Calculated properties

beta-Sn (I41/amd)
functional: PBEsol
volume: 26.8 Å³/atom
experimental value: volume 27.05 Å³/atom (diffraction)

A15 Nb3Ir, +2.4% biaxial strain in (001), no Poisson relaxation
functional: PBEsol
remark: doubtful: the k-mesh, or the interpolation on it, may be too coarse
density of states within about 0.2 eV of the Fermi level: 0.667 states/eV per atom

Si4 Ta3 Zr1 (Pmm2, no. 25)
functional: LDA
formation energy: -0.36 eV/atom

ordered Sn0.5Ge0.5Se2 (P-3m1, no. 164)
functional: r²SCAN+D3(BJ)-ATM
remark: doubtful: so small a gap may close between the k-points
computed band gap: 0.06 eV

C3 Si1 Ta1 Ti1 (C222, no. 21)
functional: PBE
volume: 12.7 Å³/atom

rhombohedral lanthanum aluminum oxide (R-3c, no. 167), under biaxial strain of +3% in the (0001) plane
functional: r2SCAN
hole mass (harmonic mean over directions): 1.068 m_e
energy relative to the unstrained cell: 25.94 meV/atom
mean in-plane stress, positive in tension: 12.45 GPa

ordered Sn0.3Ge0.4Si0.3 (Cm, no. 8), under biaxial strain of +3% in the (11-20) plane
functional: PBEsol
energy relative to the unstrained cell: 16.17 meV/atom
mean in-plane stress, positive in tension: 3.298 GPa

Mo4 S1 Se1 Te6 (Pm, no. 6), +0.5% [010] uniaxial strain
functional: HSE06@PBE
computed band gap: 0.87 eV